Si3GeSn2 in I-4m2
functional: r²SCAN
volume per atom: 25.2 Å³ per atom

orthorhombic lanthanum orthotantalate
functional: HSEsol
volume per atom: 13.3 Å³ per atom
experiment: volume 13.72 Å³/atom (diffraction)

Sn2S3 in P-3m1
functional: r2SCAN+rVV10
volume per atom: 23.2 Å³ per atom
experiment: Sn2S3 (Pnma): volume 23.28 Å³/atom (diffraction)

4H-zinc monosulfide
functional: PBEsol
volume per atom: 19.2 Å³ per atom
experiment: volume 19.81 Å³/atom (4-layer polytype, diffraction)

InB3P4 in P-4m2
functional: PBEsol
volume per atom: 14.3 Å³ per atom

LaPt2Ag3 in P6/mmm
functional: r²SCAN
volume per atom: 19.9 Å³ per atom

InGaAl2Sb4 in P-4m2, pressure: 1 GPa
functional: r²SCAN
volume per atom: 30.1 Å³ per atom

wurtzite ZnSe in P63mc
functional: r2SCAN+D4
volume per atom: 22.5 Å³ per atom
experiment: volume 22.39 Å³/atom (diffraction)

Ga4AlP2Sb3 in Cm
functional: HSE12s
volume per atom: 25.2 Å³ per atom

hafnium(IV) sulfide (HfS2) in R-3m, +0.5% strain applied along the [0001] axis
functional: LDA
volume per atom: 21.5 Å³ per atom

niobium(II) oxide (NbO) in Pm-3m
functional: LDA
volume per atom: 12.0 Å³ per atom
experiment: volume 12.44 Å³/atom (diffraction)

BaPt2In2 in I4/mmm, pressure: 3 GPa
functional: LDA
volume per atom: 22.5 Å³ per atom

Li4HgN2 in R-3m
functional: r²SCAN
volume per atom: 11.0 Å³ per atom

thallium arsenic selenide (Tl3AsSe3) in R3m
functional: PBEsol
volume per atom: 27.8 Å³ per atom
experiment: volume 28.50 Å³/atom (diffraction)

CaMgSn in Pnma
functional: PBEsol
volume per atom: 26.3 Å³ per atom
experiment: volume 26.68 Å³/atom (diffraction)

In4GaP3Sb2 in R3m, -0.8% biaxial strain parallel to (11-20)
functional: HSE06
volume per atom: 27.9 Å³ per atom